rSCAN run on rutile-type tantalum dioxide, under 3 GPa pressure finished: average volume per atom = 12 A^3/atom; vs expt.: TaO2 (I41/a) at ambient pressure: volume = 11.31 Å³/atom (diffraction)
DFT-PBEsol run on CoMn (R-3m) (remark: doubtful) finished: average volume per atom = 10 A^3/atom
DFT-PBEsol run on Zn5S3Se2 (R3m) finished: average volume per atom = 20 A^3/atom
DFT-PBEsol run on Zr2NbRu3Si3 (Amm2), -3% [010] uniaxial strain finished: average volume per atom = 15 A^3/atom
r²SCAN+D3(BJ) run on WMoSe2Te2 (P-6m2) finished: average volume per atom = 23 A^3/atom
DFT-PBE run on AgLiTa2O6 (Cmmm), under 2 GPa pressure finished: average volume per atom = 12 A^3/atom
DFT-r2SCAN run on HfNb3Se8 (P-4m2), under 1 GPa pressure finished: average volume per atom = 22 A^3/atom
DFT-PBE run on Ir6Pt (R-3m), -0.5% uniaxial strain along [0001] finished: average volume per atom = 15 A^3/atom